Computed values

HSE06 hybrid DFT predicts that CaTi2O4-type magnesium chromite has a calculated minimum vertical gap between the valence and conduction bands of 4.22 eV. When MgCr2O4 (Fd-3m) is measured, the band gap is 3.1 eV (nanostructure). r2SCANh predicts that YAB (YAl3(BO3)4) [R32] has a calculated minimum vertical gap between the valence and conduction bands of 7.16 eV. When it is measured, the optical gap is 7.29 eV (vacuum-ultraviolet transmission cutoff). HSE06 with spin-orbit coupling gives La10OSe14 [I41/acd] (on the r2SCAN+rVV10 structure) a calculated minimum vertical gap between the valence and conduction bands of 2.19 eV. r2SCANh gives Sr(NO3)2 [Pa-3] a calculated minimum vertical gap between the valence and conduction bands of 5.51 eV. HSEsol gives Hg3AsS4Br [P63mc] a calculated minimum vertical gap between the valence and conduction bands of 2.61 eV. PBE0 predicts that VMgLiO4 [Cmcm] has a calculated minimum vertical gap between the valence and conduction bands of 6.17 eV. Measurements on it find a band gap of 3.43 eV (powder, UV-Vis diffuse reflectance). r2SCAN meta-GGA gives alpha-diarsenic tritelluride [C2/m] a calculated minimum vertical gap between the valence and conduction bands of 0.66 eV. Experimentally, it has a band gap of 1.0 eV (298 K). r2SCANh predicts that Cd2SrSb2 [P-3m1] has a calculated minimum vertical gap between the valence and conduction bands of 0.78 eV. DD-r2SCANH with spin-orbit coupling predicts that In2Li2GeS6 [Cc] (on the r2SCAN structure) has a calculated minimum vertical gap between the valence and conduction bands of 3.79 eV. In experiments on In2Li2GeS6 (Cc), the band gap is 3.45 eV. PBE0 predicts that RbSc(SeO3)2 [P63mc] (on the r2SCAN structure) has a calculated minimum vertical gap between the valence and conduction bands of 6.72 eV. Measurements on it find an optical gap of 4.9 eV (298 K, UV-vis diffuse reflectance). HSE06 hybrid DFT predicts that CsScSe2O6 [Pnma] (on the r2SCAN structure) has a calculated minimum vertical gap between the valence and conduction bands of 5.89 eV. When it is measured, the optical gap is 5.2 eV (298 K, UV-vis diffuse reflectance). HSEsol predicts that Na2Zn3Se4O12 [C2/c] has a calculated minimum vertical gap between the valence and conduction bands of 5.32 eV.